Calculated properties

Task: estimate the PBEsol result for SnFe3 (P63/mmc) (spins alternating (0001) planes).
Answer: volume per atom 13 Å³/atom
Experimentally, SnFe3 (P63/mmc) has a volume of 13.98 Å³/atom (diffraction).

Q: What does PET-OMat-S (machine-learned potential) give for ordered BeIr2Ga0.5Al0.5 (R-3m)?
A: The volume per atom is 13 Å³/atom.

Q: What does PBE give for ordered CaSe0.5Te0.5 (R-3m) (-3% biaxial strain in the (10-10) plane)?
A: The volume per atom is 28 Å³/atom.

Q: What does rev-vdW-DF2 give for TaGaSe4 (P2/m) (+3% uniaxial strain along [001])?
A: The volume per atom is 24 Å³/atom.

Task: estimate the PBEsol result for LiInO2 (P4/mmm) (started as P4/mmm).
Answer: volume per atom 10 Å³/atom

Q: What does PET-OMat-S+D3(BJ) (machine-learned potential) give for CdCl2 (R-3m) (-1.5% biaxial strain in the (0001) plane)?
A: The volume per atom is 25 Å³/atom.
Experimentally, unstrained CdCl2 (R-3m) has a volume of 24.94 Å³/atom (diffraction).

Q: What does r2SCAN give for MoZr4C5 (R-3m)?
A: The volume per atom is 12 Å³/atom.

Q: What does SevenNet-0 (machine-learned potential) give for tetragonal LaOF (P4/nmm)?
A: The volume per atom is 16 Å³/atom.
Measurements on it find a volume of 16.32 Å³/atom (diffraction).

Q: What does PET-OMAD-S (machine-learned potential) give for AlZn6Sb (R-3m)?
A: The volume per atom is 17 Å³/atom.

Q: What does MACE-MPA-0+D3(BJ) (machine-learned potential) give for HfSnSi2O8 (P2)?
A: The volume per atom is 11 Å³/atom.

Q: What does PET-OMat-S (machine-learned potential) give for ordered K1.5Rb0.5O (Pn-3m) (at 4 GPa)?
A: The volume per atom is 21 Å³/atom.

Task: estimate the r2SCAN result for AlZr2C MAX phase (P63/mmc).
Answer: volume per atom 17 Å³/atom

Task: estimate the MACE-MPA-0 (machine-learned potential) result for ordered Ge0.25Si0.75O2 (P3).
Answer: volume per atom 17 Å³/atom

Task: estimate the PBE+D3(BJ) result for ordered Y2S1.5Te1.5 (R3m).
Answer: volume per atom 28 Å³/atom

Q: What does PBEsol give for W2Al (Fmmm)?
A: The volume per atom is 15 Å³/atom.

Q: What does PBEsol give for SnSi3CGe3 (Cm) (+0.75% biaxial strain in the (010) plane)?
A: The volume per atom is 20 Å³/atom.